Simulation summary

YScSi2 (Amm2) was studied in r²SCAN (remark: without LO-TO splitting), where its highest-frequency Γ mode without LO–TO splitting equals 368 cm^-1.

FeB-type TiSi (Pnma) was studied in LAK, where its DOS within ~0.2 eV of EF equals 0.269 states/eV per atom.

Ba2GaNbO6 (Fm-3m) was studied in HSE, where its calculated direct band gap equals 4.938 eV.

NaBrF2 (P63/mmc) (uniaxially strained by -1% along [0001]) was studied in r²SCAN, where its ⟨ε⊥⟩ equals 0.410 %.

Rh3ScY2 (P4/mmm) was studied in r²SCAN, where its formation energy per atom equals -0.93 eV/atom.

AlMoO4 (Cmmm) was studied in GGA-PBEsol, where its DOS within ~0.2 eV of EF equals 0.249 states/eV per atom, its polycrystalline shear modulus in the Voigt-Reuss-Hill approximation equals 138.2 GPa, its E_VRH equals 348.7 GPa, its directionally averaged bare plasma frequency equals 2.511 eV, its ⟨ρλ⟩ (orientational average) equals 29.37 10⁻¹⁶ Ω m² and its Poisson's ratio (Hill) equals 0.261.

Within HSE, Ag3PdN (Pm-3m) is found to have a frequency of the lowest Γ-point optical mode (negative values denote imaginary frequencies) of 92.07 cm^-1.

Ba2In2O5 (Ima2) (+1% biaxial strain in the (001) plane) was studied in HSE, where its calculated direct band gap equals 2.134 eV. In experiments on Ba2In2O5 (Ima2), the optical gap is 2.94 eV (at an unstated temperature, by diffuse reflectance spectroscopy, on a polycrystal).